Computed values

Ti$_{3}$MoSi$_{4}$ [Pmmm]
functional: PET-MAD-S 1.6 (machine-learned potential)
remark: without LO-TO splitting
top zone-centre optical mode: 422 1/cm

ScIrSi$_{3}$ [I4mm]
functional: PBEsol
remark: without LO-TO splitting
top zone-centre optical mode: 461 1/cm

Be$_{2}$RuPt [P4/mmm], +1.2% [100]/[001] shear strain
functional: PET-OMAD-S (machine-learned potential)
remark: without LO-TO splitting
top zone-centre optical mode: 501 1/cm

Tl$_{2}$YAuCl$_{6}$ [Fm$\bar{3}$m]
functional: PBE
remark: without LO-TO splitting
top zone-centre optical mode: 291 1/cm

Ga$_{2}$Al$_{3}$Sb$_{5}$ [C2]
functional: PBEsol
remark: without LO-TO splitting
top zone-centre optical mode: 310 1/cm

CuAl3 [P4/mmm]
functional: r²SCAN
remark: without LO-TO splitting
top zone-centre optical mode: 299 1/cm

wurtzite CdTe [P6$_{3}$mc]
functional: AM05
remark: without LO-TO splitting
top zone-centre optical mode: 141 1/cm
measured: CdTe (F-43m): highest zone-centre phonon = 141 cm⁻¹ (Raman scattering)

YLuAl2O6 [P-3m1]
functional: MACE-MPA-0+D3(BJ) (machine-learned potential)
remark: without LO-TO splitting
top zone-centre optical mode: 839 1/cm

GeSi$_{7}$ [P3m1]
functional: PET-MAD-S 1.6 (machine-learned potential)
remark: without LO-TO splitting
top zone-centre optical mode: 500 1/cm

ScPb$_{2}$NbO$_{6}$ [Pmm2]
functional: LDA
remark: without LO-TO splitting
top zone-centre optical mode: 757 1/cm

GdGa2AlO6 [R3]
functional: MACE-MPA-0 (machine-learned potential)
remark: without LO-TO splitting
top zone-centre optical mode: 656 1/cm

SnGeO$_{4}$ [Cmmm], +0.5% uniaxial strain parallel to [100]
functional: CHGNet 0.3.0 (machine-learned potential)
remark: without LO-TO splitting
top zone-centre optical mode: 723 1/cm

CdZnO$_{2}$ [P3m1]
functional: PBEsol
remark: without LO-TO splitting
top zone-centre optical mode: 550 1/cm

GeBi$_{2}$Te$_{4}$, freestanding sheet, biaxial in-plane strain ε = +1%
functional: PET-OMat-S (machine-learned potential)
remark: without LO-TO splitting
top zone-centre optical mode: 144 1/cm

Al4NPAs2 [R3m]
functional: GFN1-xTB (tight binding)
remark: without LO-TO splitting
top zone-centre optical mode: 568 1/cm

KNaAl$_{2}$Te$_{4}$ [I422], [001] axis strained by +3%, remaining dimensions unchanged
functional: r²SCAN
remark: without LO-TO splitting
top zone-centre optical mode: 333 1/cm

InScAl$_{2}$N$_{4}$ [P3m1], at 3 GPa
functional: PBE
remark: without LO-TO splitting
top zone-centre optical mode: 752 1/cm

NiCuZn2 [Pmmm], -1.2% biaxial strain in the (010) plane
functional: vdW-DF-cx
remark: without LO-TO splitting
top zone-centre optical mode: 260 1/cm

Ti3PtS8 [R-3m]
functional: PET-MAD-S 1.6 (machine-learned potential)
remark: without LO-TO splitting
top zone-centre optical mode: 367 1/cm

BaSc$_{2}$SnO$_{6}$ [R32]
functional: MACE-MPA-0 (machine-learned potential)
remark: without LO-TO splitting
top zone-centre optical mode: 703 1/cm

hcp Au [P63/mmc]
functional: PET-OMat-S (machine-learned potential)
remark: without LO-TO splitting
top zone-centre optical mode: 135 1/cm

α-LiAlO2 [R-3m], +1% biaxial strain in the (0001) plane
functional: PBEsol
remark: without LO-TO splitting
top zone-centre optical mode: 702 1/cm

Cd$_{2}$SeTe [P3m1], ε$_{biax}$ = -0.5% in the (11$\bar{2}$0) plane
functional: PET-MAD-S 1.6 (machine-learned potential)
remark: without LO-TO splitting
top zone-centre optical mode: 171 1/cm

YGe$_{2}$NbO$_{8}$ [I$\bar{4}$]
functional: MACE-MPA-0 (machine-learned potential)
remark: without LO-TO splitting
top zone-centre optical mode: 732 1/cm

YHfZr$_{2}$ [P3m1]
functional: MACE-MPA-0 (machine-learned potential)
remark: without LO-TO splitting
top zone-centre optical mode: 123 1/cm

hexagonal diamond Sn
functional: PET-OMat-S (machine-learned potential)
remark: without LO-TO splitting
top zone-centre optical mode: 180 1/cm
measured: Sn (beta-Sn, body-centred tetragonal, I41/amd): highest zone-centre phonon = 125.1 cm⁻¹ (300 K, Raman scattering)

Rb$_{2}$PtF$_{6}$ [P$\bar{3}$m1], +0.75% [11$\bar{2}$0]/[1$\bar{1}$00] shear strain
functional: PBE
remark: without LO-TO splitting
top zone-centre optical mode: 550 1/cm

Ge$_{5}$Si [P3m1], at 0.5 GPa
functional: PET-OMat-S (machine-learned potential)
remark: without LO-TO splitting
top zone-centre optical mode: 382 1/cm

LiMg [P$\bar{6}$m2], ε$_{biax}$ = +1.5% in the (10$\bar{1}$0) plane
functional: MEAM (force field)
remark: doubtful; without LO-TO splitting
top zone-centre optical mode: 250 1/cm

Na$_{2}$MgSn [P6$_{3}$/mmc]
functional: PBEsol
remark: without LO-TO splitting
top zone-centre optical mode: 211 1/cm

ScInN$_{2}$ [R$\bar{3}$m], -1.5% uniaxial strain parallel to [0001]
functional: PBEsol
remark: without LO-TO splitting
top zone-centre optical mode: 586 1/cm

LuScAl2O6 [P4/mmm]
functional: SevenNet-0 (machine-learned potential)
remark: without LO-TO splitting
top zone-centre optical mode: 880 1/cm